Computed values

* La4Ni3PtZn2 (space group Cm): PET-OMat-S (machine-learned potential) volume 21.3 Å³ per atom
* CoIr3Sb4Te4 (space group R3): DFT (r2SCAN) volume 21.9 Å³ per atom
* Cs2PtCl2Br2 (space group Pmm2), -2% biaxial strain in the (001) plane: rev-vdW-DF2 volume 38.0 Å³ per atom
* LiScSeTe (space group P3m1): PET-MAD-S 1.6 (machine-learned potential) volume 25.6 Å³ per atom
* cesium tantalum bismuth oxide Cs3Ta2BiO9 (space group P-3m1): MACE-MPA-0 (machine-learned potential) volume 16.0 Å³ per atom
* Ru2NiAl2 (space group I4mm): HISS volume 12.6 Å³ per atom
* barium calcium sulfide BaCa2S3 (space group Immm): DFT (r2SCAN) volume 27.7 Å³ per atom
* intermetallic Ta3Pd2 (space group I4/mmm), (001) biaxial strain, ε = -2%: hybrid DFT (HSE06) volume 16.5 Å³ per atom
* Rb4RuO4 (space group C2/m): hybrid DFT (HSE06) volume 21.7 Å³ per atom
* LaSb2O4I (space group P4/mmm): SevenNet-0 (machine-learned potential) volume 18.8 Å³ per atom
* strontium tantalum oxide Sr4Ta2O9 (space group P63/m): r2SCAN+rVV10 volume 15.5 Å³ per atom
* intermetallic Mg4IrCu (space group I422): SevenNet-0 (machine-learned potential) volume 18.1 Å³ per atom
* AlO (space group I4/mmm): DFT-PBEsol volume 12.8 Å³ per atom
* intermetallic PdAuAgIn (space group I-4m2), (100) biaxial strain, ε = -2.4%: HISS volume 17.2 Å³ per atom
* VSi2 (space group Fddd), -0.5% biaxial strain in the (100) plane: hybrid DFT (HSE06) volume 12.3 Å³ per atom [measured: unstrained VSi2 (P6422): volume 12.82 Å³/atom (diffraction)]
* intermetallic Ca2IrRhAg (space group Cm): MACE-MPA-0 (machine-learned potential) volume 21.8 Å³ per atom